DFT results

Cs3RbAu2Sb2 (Pm)
functional: PBEsol
E_form: -0.48 eV per atom

CdGe2O5 (C2/c)
functional: HSE06
E_form: -1.57 eV per atom

AuRhCu2 (P4/mmm)
functional: PBEsol
E_form: 0.06 eV per atom

MgAuAl (Cmcm)
functional: HSE06
remark: doubtful: it includes the strain energy of another functional's geometry
E_form: -0.43 eV per atom

SrZnPd4 (Cmmm)
functional: r²SCAN+SOC
E_form: -0.57 eV per atom

SrZnOTe (Cmc21)
functional: MACE-MPA-0+D3(BJ) (machine-learned potential)
E_form: -1.67 eV per atom

Cs2KInBr4 (P2/m)
functional: LDA
E_form: -1.69 eV per atom

Mg3BAsO3 (P63/mmc)
functional: r2SCAN
E_form: -2.08 eV per atom

ScCoNi2B2 (Cccm)
functional: vdW-DF-cx
E_form: -0.57 eV per atom

Ba2HfFeO6 (Fm-3m)
functional: HSE06
E_form: -2.66 eV per atom

HfRh2Pt (P4/mmm)
functional: SCAN
remark: doubtful: it includes the strain energy of another functional's geometry
E_form: -1.05 eV per atom

Mn2InGa2 (Cmmm)
functional: HSE06
remark: not the ground state; doubtful: it relaxed to a cell whose proportions differ from the given one's by over 8%
E_form: -0.03 eV per atom

MgTiAg4 (Cmmm)
functional: PET-OMAD-S (machine-learned potential)
E_form: -0.10 eV per atom

A15 Ti3Pd
functional: HSE06
E_form: -0.36 eV per atom

Sc5AuS8 (F-43m)
functional: PET-OMAD-S+D3(BJ) (machine-learned potential)
E_form: -1.80 eV per atom

NiHf (P21/m)
functional: PBEsol
E_form: -0.51 eV per atom
experiment: NiHf (Cmcm): formation enthalpy = -96.7 kJ/mol (by direct synthesis calorimetry)